{"formula": "Bi5SbWO12", "sg": "P1", "xc": "DFT (r2SCAN)", "density [g/cm³]": 8.691, "mean distance to the nearest neighbour [Å]": 2.035, "lattice constant a [Å]": 6.750, "lattice constant b [Å]": 6.765, "lattice constant c [Å]": 6.880, "mean distance from Bi to its 7 nearest neighbours [Å]": 2.521}
{"formula": "Ag2PS4", "sg": "I-42m", "xc": "DFT (r2SCAN)", "density [g/cm³]": 3.769, "mean distance to the nearest neighbour [Å]": 2.180, "lattice constant a [Å]": 6.434, "mean distance from the Ag site to its 4 nearest neighbours [Å]": 2.520}
{"formula": "RbIrSe2", "sg": "R3m", "xc": "DFT (r2SCAN)", "density [g/cm³]": 7.444, "mean distance to the nearest neighbour [Å]": 2.740, "lattice constant a [Å]": 3.888, "lattice constant c [Å]": 22.26, "mean distance from the Rb site to its 16 nearest neighbours [Å]": 3.764}
{"formula": "Sb2TlO4F", "sg": "C2/m", "xc": "DFT (PBEsol)", "density [g/cm³]": 7.799, "mean distance to the nearest neighbour [Å]": 2.214, "lattice constant a [Å]": 10.61, "lattice constant b [Å]": 3.483, "lattice constant c [Å]": 6.624, "β of the conventional cell [°]": 112.5}
{"formula": "Sr2HfZr2O8", "sg": "C2/m", "xc": "hybrid DFT (HSE06)", "density [g/cm³]": 5.554, "mean distance to the nearest neighbour [Å]": 2.130, "lattice constant a [Å]": 11.86, "lattice constant b [Å]": 6.565, "lattice constant c [Å]": 5.458, "β of the conventional cell [°]": 110.8}
{"formula": "vanadium diarsenide (VAs2)", "sg": "C2/m", "experiment": "c = 7.481 Å (X-ray diffraction on a single crystal, on the paper's own axes)", "xc": "DFT (r2SCAN)", "density [g/cm³]": 6.938, "mean distance to the nearest neighbour [Å]": 2.525, "lattice constant a [Å]": 9.039, "lattice constant b [Å]": 3.283, "lattice constant c [Å]": 7.476, "β of the conventional cell [°]": 119.9}
{"formula": "MgAg2GeS4", "sg": "P-42m", "xc": "DFT (r2SCAN)", "density [g/cm³]": 4.102, "mean distance to the nearest neighbour [Å]": 2.343, "lattice constant a [Å]": 5.499, "lattice constant c [Å]": 5.903, "mean distance from the Ge site to its 4 nearest neighbours [Å]": 2.239}
{"formula": "Hf2PtAl3", "sg": "Cmmm", "xc": "DFT (r2SCAN)", "density [g/cm³]": 10.21, "mean distance to the nearest neighbour [Å]": 2.832, "lattice constant a [Å]": 4.028, "lattice constant b [Å]": 12.46, "lattice constant c [Å]": 4.103, "mean distance from the Hf site to its 12 nearest neighbours [Å]": 2.916}
{"formula": "ZnGe", "sg": "Cmc2_1", "xc": "DFT (r2SCAN)", "density [g/cm³]": 5.727, "mean distance to the nearest neighbour [Å]": 2.490, "lattice constant a [Å]": 2.675, "lattice constant b [Å]": 8.331, "lattice constant c [Å]": 7.183, "mean distance from the Zn site to its 4 nearest neighbours [Å]": 2.550}
{"formula": "LaPt4Zn2", "sg": "I4/mmm", "xc": "DFT (r2SCAN)", "density [g/cm³]": 14.32, "mean distance to the nearest neighbour [Å]": 2.736, "lattice constant a [Å]": 6.775, "lattice constant c [Å]": 5.307, "mean distance from the Pt site to its 11 nearest neighbours [Å]": 2.875}
{"formula": "Sc2BiAsO6", "sg": "R3m", "xc": "DFT (r2SCAN)", "density [g/cm³]": 5.307, "mean distance to the nearest neighbour [Å]": 1.942, "lattice constant a [Å]": 5.810, "lattice constant c [Å]": 15.09, "mean distance from the Bi site to its 3 nearest neighbours [Å]": 2.128}
{"formula": "TaIrAl", "sg": "I4mm", "xc": "DFT (r2SCAN)", "density [g/cm³]": 14.58, "mean distance to the nearest neighbour [Å]": 2.642, "lattice constant a [Å]": 2.904, "lattice constant c [Å]": 10.81, "mean distance from the Ir site to its 12 nearest neighbours [Å]": 2.754}
{"formula": "La2CuZnAl6", "sg": "P4mm", "xc": "DFT (r2SCAN)", "density [g/cm³]": 4.741, "mean distance to the nearest neighbour [Å]": 2.632, "lattice constant a [Å]": 4.304, "lattice constant c [Å]": 10.75}
{"formula": "ZrTaV10", "sg": "C2/m", "xc": "DFT (r2SCAN)", "density [g/cm³]": 7.475, "mean distance to the nearest neighbour [Å]": 2.526, "lattice constant a [Å]": 8.829, "lattice constant b [Å]": 6.139, "lattice constant c [Å]": 6.780, "β of the conventional cell [°]": 109.1}
{"formula": "Al4Ga", "sg": "I4/m", "xc": "DFT (r2SCAN)", "density [g/cm³]": 3.659, "mean distance to the nearest neighbour [Å]": 2.801, "lattice constant a [Å]": 6.304, "lattice constant c [Å]": 4.058, "mean distance from the Ga site to its 12 nearest neighbours [Å]": 2.840}
{"formula": "In2Ga2N3Sb", "sg": "R3m", "xc": "DFT (r2SCAN)", "density [g/cm³]": 6.411, "mean distance to the nearest neighbour [Å]": 2.135, "lattice constant a [Å]": 3.587, "lattice constant c [Å]": 37.15, "mean distance from the N site to its 4 nearest neighbours [Å]": 2.147}
{"formula": "In3AlP4", "sg": "R3m", "xc": "DFT (r2SCAN)", "density [g/cm³]": 4.216, "mean distance to the nearest neighbour [Å]": 2.480, "lattice constant a [Å]": 4.098, "lattice constant c [Å]": 40.23, "mean distance from the P site to its 4 nearest neighbours [Å]": 2.512}
{"formula": "Al4PAs2Sb", "sg": "P-4m2", "xc": "DFT (r2SCAN)", "density [g/cm³]": 3.584, "mean distance to the nearest neighbour [Å]": 2.468, "lattice constant a [Å]": 4.069, "lattice constant c [Å]": 11.49, "mean distance from the Al site to its 4 nearest neighbours [Å]": 2.492}
{"formula": "LiGaC", "sg": "F-43m", "xc": "DFT (r2SCAN)", "density [g/cm³]": 4.854, "mean distance to the nearest neighbour [Å]": 2.144, "lattice constant a [Å]": 4.951, "mean distance from the Ga site to its 4 nearest neighbours [Å]": 2.144}
{"formula": "WRe3S6Te2", "sg": "P3m1", "xc": "r2SCAN+rVV10", "density [g/cm³]": 8.306, "mean distance to the nearest neighbour [Å]": 2.447, "lattice constant a [Å]": 3.285, "lattice constant c [Å]": 25.46, "mean distance from the Re site to its 6 nearest neighbours [Å]": 2.449}
{"formula": "strontium hafnate (SrHfO3)", "sg": "Cmcm", "experiment": "SrHfO3 (orthorhombic perovskite, Pnma): density 7.6 g/cm³", "xc": "DFT (r2SCAN)", "density [g/cm³]": 7.739, "mean distance to the nearest neighbour [Å]": 2.172, "lattice constant a [Å]": 3.206, "lattice constant b [Å]": 10.81, "lattice constant c [Å]": 7.777, "mean distance from the Hf site to its 6 nearest neighbours [Å]": 2.106}
{"formula": "AuAlTe2", "sg": "R-3m", "xc": "DFT (r2SCAN)", "density [g/cm³]": 6.702, "mean distance to the nearest neighbour [Å]": 2.629, "lattice constant a [Å]": 4.117, "lattice constant c [Å]": 24.26, "mean distance from the Te site to its 4 nearest neighbours [Å]": 2.739}
{"formula": "LaPd2Pt2Ag", "sg": "Imm2", "xc": "DFT (PBEsol)", "density [g/cm³]": 13.11, "mean distance to the nearest neighbour [Å]": 2.807, "lattice constant a [Å]": 5.325, "lattice constant b [Å]": 5.347, "lattice constant c [Å]": 7.560, "mean distance from the La site to its 16 nearest neighbours [Å]": 3.166}
{"formula": "Ca4GaP", "sg": "P4/mmm", "xc": "DFT (PBEsol)", "density [g/cm³]": 2.502, "mean distance to the nearest neighbour [Å]": 3.039, "lattice constant a [Å]": 4.984, "lattice constant c [Å]": 6.974, "mean distance from the P site to its 8 nearest neighbours [Å]": 3.038}